Computed values

Mg3Bi [Pm-3m], same cell size and shape as Mg3Sb by rSCAN => calculated Eg 0.00 eV
Co3Ni2Si10 [R-3m], -1.6% (11-20) biaxial strain by GGA-PBE => density of states within about 0.4 eV of the Fermi energy 0.240 states/eV per atom, strain energy per atom 6.747 meV/atom, mean in-plane stress σ∥ (positive = tensile) -5.341 GPa
LiNbO3-type MnSnO3 by r²SCAN => max. atomic spin moment ms 4.475 Bohr magnetons
ordered Ta1.5Nb1.5Br8 [Cm], (001) plane strained biaxially by +1%, remaining dimensions unchanged by PBE+D3(BJ) (remark: doubtful: the gap is so narrow that the bands may be crossed or inverted) => calculated lowest direct band-gap energy E_dir 0.066 eV
BiSbSeTe2 [P1], under +4.5% shear between [100] and [001] by HSE06@PBE => calculated Eg 0.44 eV
SnGe3Se2Te2 [Pm] by r²SCAN (remark: doubtful: it includes the strain energy of another functional's geometry) => formation energy from the elements -0.14 eV/atom
TaVO5 [P2_1/m], pressure: 10 GPa by r2SCANh => calculated lowest direct band-gap energy E_dir 2.941 eV
Sr4ZrTi3O12 [Pmmm], +0.5% biaxial strain in the (010) plane by rigid-ion Morse (force field) => volume 12.8 A^3/atom
InGaAlAs3 [Imm2] by PET-OMAD-S (machine-learned potential) (remark: without LO-TO splitting) => highest-frequency Γ mode without LO–TO splitting 352 cm-1
MgCdTe2 [R3m] by GGA-PBEsol => energy per atom referenced to the Cm structure -2.65 meV/atom
LiAgSn2 [P-3m1], pressure: 2 GPa by revTPSS => density of states within about 0.2 eV of the Fermi energy 0.373 states/eV per atom, mean Fermi velocity ⟨vF⟩ 10.02 10⁵ m/s
Rb2PtC2 [P-3m1] by PET-OMat-S (machine-learned potential) => volume 27.1 A^3/atom; vs experimental value: volume 26.08 Å³/atom (diffraction)
YPt2Ga2 [I4/mmm], -3% (110) biaxial strain by RPBE => density of states within about 0.2 eV of the Fermi energy 0.480 states/eV per atom
alpha-MoSi2 [I4/mmm], +0.8% uniaxial strain along [110] by GGA-PBE => volume 13.7 A^3/atom; vs experimental value: unstrained MoSi2 (I4/mmm): volume 13.42 Å³/atom (diffraction)
SrBiCuSe3 [Cmcm] by GGA-PBEsol => conduction-band effective mass 0.26 m₀
marcasite-type RuAs2 [Pnnm], +0.75% uniaxial strain along [010] by GGA-PBEsol => cell parameter a 5.417 Å, length of lattice vector b 6.217 Å, lattice parameter c 2.966 Å, D_calc 8.341 g/cc, mean NN distance 2.446 Å, d_min(Ru–first shell) 2.446 Å; vs experimental value: RuAs2 (Pnnm): a = 5.41, b = 6.17 Å (on the paper's own axes); unstrained RuAs2 (loellingite, Pnnm): density 8.364 g/cm³ (298 K)